Computed values

optPBE-vdW predicts that the (100) surface of Cs2GeF2Cl4 (I4/mmm) (14.0 Å film) has a CBM depth below vacuum of 3.8 eV.

hybrid DFT (HSE06) predicts that the (100) surface plane of orthorhombic BaBF5 (Pmn21) (12.4 Å film) has an ionization potential (IP) of 9.8 eV.

DFT (PBEsol) predicts that a neutral Sb vacancy defect (site 1 of 4) in orthorhombic AlIn6Sb7 (Imm2) (28-atom cell, from the pure elements) has a ΔEf of 2.1 eV.

hybrid DFT (HSE06) gives a (001) film of MgZr (about 10 Å thick ({100} on the underlying cubic axes), with Ag for the outermost Mg) a work function of 3.4 eV.

MACE-MPA-0 (machine-learned potential) predicts that orthorhombic Nb5SeO (Cmmm) (remark: doubtful: it includes the strain energy of another functional's geometry) has an energy of mixing ΔE_mix (reference states: Nb5O2 and Nb5Se2, both in space group I4/mmm) of 76.93 meV per atom.

DFT (PBEsol) gives tetragonal Pt4MoW (P4/mmm) a softest optical mode frequency at q = 0 (negative if unstable) of 48.96 cm⁻¹.

DFT (PBEsol) gives tetragonal AgPt6Ir (P4/mmm) a volume of 15 A^3/atom.

hybrid DFT (HSE06) gives a neutral Mo vacancy (15-fold site) in Mo4Cr3 (P6/mmm) (28-atom cell, Cr-rich) (remark: doubtful: it includes the strain energy of another functional's geometry) a ΔEf of 5.1 eV.

TASK gives rhombohedral ZnCd3S3Te (R3m) an electron effective mass m* of 0.20 m_e.

hybrid DFT (HSE06) gives a sheet of Ge2Bi2Se5 an ionization potential (IP) of 5.9 eV.

DFT (r2SCAN) predicts that the (110) surface plane of tetragonal CuAgSc4 (P4/mmm) (9.1 Å film) (remark: doubtful) has a γ_surf of 1.2 J m⁻².

hybrid DFT (HSE06) gives a neutral S vacancy defect (site 4 of 4) in orthorhombic Ga3In3S8 (Imm2) (28-atom cell, from the pure elements) (remark: doubtful: it includes the strain energy of another functional's geometry) a ΔEf of 1.3 eV.

SevenNet-l3i5 (machine-learned potential) gives Ti2Cr2CuTe8 (Imm2) a bulk elastic modulus of 32 GPa.

HSE12s+SOC gives orthorhombic Al2LaSi2 (Fmmm) a computed band-gap energy of 0.0 eV.

DFT (LDA) predicts that the (110) surface plane of tetragonal PtRh8 (I4/mmm) (11.4 Å film) (remark: doubtful: it includes the strain energy of another functional's geometry) has a γ_surf of 3.1 J m⁻².

DFT (r2SCAN) gives tetragonal CoRhW2 (I4/mmm) a DOS near EF (about ±0.4 eV) of 0.541 states/eV per atom.

hybrid DFT (HSE06) gives Sn-site Ga (site 1 of 2) in tetragonal Sn2HgMgAs4 (I-4) (1 in 8) a computed width of the largest electronic gap close to EF of 0.488 eV and a computed gap between the highest occupied and lowest unoccupied levels of 0.000 eV.

DFT (PBEsol) gives the (11-20) surface plane of hexagonal Ba2Li2PSb (P-6m2) (9.4 Å film) an ionization potential (IP) of 3.0 eV.

DFT (r2SCAN) predicts that Si substituting for Al in NiAs-type AlAs (P63/mmc) (1 in 18) has a substitutional energy of 1.2 eV.

PET-MAD-S 1.6 (machine-learned potential) predicts that As-site Se (site 2 of 3) in triclinic In6As5Sb (P-1) (1 in 10) has a substitutional energy of -1.0 eV.

hybrid DFT (HSE06) predicts that Bi4SiGeO10 (Cm) has an energy at which optical absorption first reaches 10 per micrometre of 5.276 eV, a reflectance at 589 nm of 13.39 %, a refractive index at 589 nm of 2.154, a k (589 nm) of 0.000, a refractive index at 193 nm of 2.609 and a k (193 nm) of 1.266.

DFT (r2SCAN) predicts that the (100) surface plane of orthorhombic AlZnNO (Pca21) (13.7 Å film) has a computed band-gap energy of 2.2 eV.

HISS gives Ni-site Ta (14-fold site) in rhombohedral Ni4Ti3 (R-3) (1 in 16) a DOS near EF (about ±0.4 eV) of 0.622 states/eV per atom.

DFT (LDA) predicts that cubic InCu4Gd (F-43m) (remark: doubtful) has a largest atomic spin magnetic moment of 6.912 Bohr magnetons. In the lab, InCu4Gd (F-43m) shows an ordered moment of 6.9 μB (for Gd, 2 K, hot-neutron powder diffraction).